| crystal | space group | case | theory | remark | calculated band gap [eV] | expt. |
|---|---|---|---|---|---|---|
| Al5Rh2Ta | I4/mmm | - | HSE | - | 0.00 | - |
| ZrCuPO5 | C2/c | - | DD-RSH-CAM | - | 5.60 | - |
| Cu2PbSr3O6 | P1 | ordered C2 structure | r²SCAN | - | 0.94 | - |
| Ca3SrSiGe | Pm | - | GGA-PBEsol | - | 0.32 | - |
| W2NbTa | Pmmm | - | HSE | - | 0.00 | - |
| TeSe3O | P1 | ε_biax = +1.5% in the (001) plane | HSE | - | 1.79 | - |
| Zn4CoMn | Immm | - | HSE12 | - | 0.00 | - |
| NpS2 | P4/nmm | - | HSE | - | 0.00 | - |
| C13H10N4Se5 | C2 | - | PBEsol+D3(BJ) | doubtful: the cells may differ in a second way, such as a distortion that only some of them made, so their differences needn't come from the stated change | 0.70 | - |
| Ga8B4AsPSb10 | Cm | - | HSE | - | 0.17 | - |
| CO2-III | Cmce | at 8 GPa | HISS | - | 9.11 | - |
| Hg2Pb3SnS6 | P3m1 | - | N12-SX | - | 0.40 | - |
| Nb2CSe2 | P-3m1 | - | PBEsol+DMFT | - | 0.00 | - |
| PtRu9 | P-6m2 | at 5 GPa | r²SCAN | - | 0.00 | - |
| ZnPd4Fe | P4/mmm | - | PBEsol+DMFT | not the ground state | 0.00 | - |
| Zn2Be2MgS5 | R3m | biaxially strained by -3% in the (10-10) plane, cell otherwise fixed | mBJ | - | 3.91 | - |
| Ni8N | Fm-3m | in the ferromagnetic phase | GGA-PBEsol | - | 0.00 | - |
| CaC4O4 | I4_1/amd | ε_[100] = -1.6%, uniaxial | HSE | - | 5.48 | - |
| HgB2GeO6 | R-3 | biaxially strained by -2.25% in the (11-20) plane, cell otherwise fixed | HSE | - | 4.22 | - |
| A15 PdV3 | - | strained +1.12% in shear between [001] and [110] | r²SCAN | - | 0.00 | unstrained PdV3 (A15, Pm-3n): band gap 0 eV (a metal, no gap) |
| C3H6N8 | P-1 | at 0.5 GPa | HSEsol | - | 5.18 | - |
| Co8W2MoTa | P3m1 | - | HSE | - | 0.00 | - |
| CuSnO2 | C2/m | - | HSE12 | - | 2.61 | - |
| Y2SeO6 | I-42m | - | GGA-PBEsol | - | 3.63 | - |
| MnLa2CaO6 | R-3 | - | HSE | - | 4.27 | - |
| Pd4Ag2ZnCd | P4/mmm | - | HSE | - | 0.00 | - |
| Rh3Co3Ti2 | R-3m | - | LDA | - | 0.00 | - |
| GaCo4U | F-43m | - | r²SCAN | - | 0.00 | - |
| CrTiNb2N4 | Imma | - | PBEsol+DMFT | - | 0.00 | - |
| Mo13Zr3 | Amm2 | - | HSE | - | 0.00 | - |
| rock-salt LaS | - | using the ThS cell parameters | GGA-PBEsol | - | 0.00 | unstrained LaS (Fm-3m): band gap 0 eV (a metal, no gap) |
| Sn3Ge7Si2 | Cm | ε_biax = +2% in the (010) plane | r²SCAN | - | 0.00 | - |